Computed values

compound	space group	case	theory	remark	mean atomic volume [Å³/atom]	lab value
MgCd2Hg2Te5	R3m	+1% biaxial strain in the (0001) plane	r2SCAN	-	35.5	-
CdI2-type vanadium(IV) telluride	-	-	LDA	doubtful	23.8	VTe2 (C2/m): volume = 24.47 Å³/atom (diffraction)
In2PBi	I-42d	-	r2SCAN	-	31.4	-
Ba3SrTaNbO9	P3m1	-	BEEF-vdW	-	16.2	-
NiSn4	Fmmm	-	HSE06	-	23.5	-
Cu2CdSnSe2Te2	Fmm2	-	HSE12s	-	27.7	-
Ba3SrHf2S8	C2	-	r2SCAN	-	30.4	-
Hf2V3Pt	R-3m	-1.5% uniaxial strain along [0001]	PET-OMAD-S (machine-learned potential)	-	15.8	-
AcScTeO6	P312	+2% uniaxial strain along [0001]	r2SCAN	-	14.9	-
RbKSe	Pnma	-	HSE12s	-	36.4	-
zinc-blende BeSe	F-43m	-1.6% biaxial strain in the (110) plane	r2SCAN	-	16.8	-
GaAl2BAs4	Pm	-	r2SCAN	-	20.4	-
chalcopyrite AgTlSe2	I-42d	-2.25% biaxial strain in the (100) plane	CAM-B3LYP	-	29.1	unstrained AgTlSe2 (P-31m): volume = 28.01 Å³/atom (diffraction)
ε-tantalum(III) nitride	P-62m	at 6 GPa	PBEsol	-	11.0	TaN (P-62m) at ambient pressure: volume = 11.34 Å³/atom (diffraction)
MgBeO2	Pmc21	-	r2SCAN	-	9.1	-
Li3SbSe3S	Cm	-	LDA	-	22.9	-
InGeGaTe3	C2	-	r2SCAN+rVV10	-	26.9	-
Mn4Pd3Cu	P4/mmm	-	HSE06	not the ground state	15.3	-
wurtzite gallium monophosphide	-	-	MS-B86bl	-	20.7	GaP (F-43m): volume = 20.24 Å³/atom (diffraction)
KAlSeTe	I212121	+3.6% uniaxial strain along [010]	r2SCAN+SOC	-	32.9	-
ZnCdSeTe	R3m	-	HSE06	-	29.0	-
TaZnNi	P63/mmc	-	SCAN+rVV10	-	13.6	-
CoCu7	Fm-3m	-	r2SCAN	not the ground state; doubtful	11.5	-
InAl2Sb3	I-4m2	-	r2SCAN	-	31.3	-
InN	F-43m	at 2.5 GPa	PBEsol	-	15.2	InN (P63mc) at ambient pressure: volume = 15.39 Å³/atom (diffraction)
Sr2CoCu	R3m	-	optB88-vdW	-	28.2	-
ThO2	Fm-3m	-	r2SCAN	-	14.7	volume = 14.57 Å³/atom (diffraction)
Sc4Se3SCl4	Fmm2	+2% biaxial strain in the (001) plane	r2SCAN+D3(BJ)	-	24.9	-
cubic lanthanum dihydride	-	-	PBEsol	-	14.6	volume = 15.00 Å³/atom (diffraction)
HfCd	P4/nmm	-	LDA	-	19.7	-
half-Heusler TiPdGe	-	+0.75% biaxial strain in the (110) plane	revPBE0	-	17.5	unstrained TiPdGe (P-62m): volume = 15.52 Å³/atom (293 K, diffraction)
Y3Zn2CdIn6	C2/m	+1% uniaxial strain along [010]	r2SCAN	-	23.0	-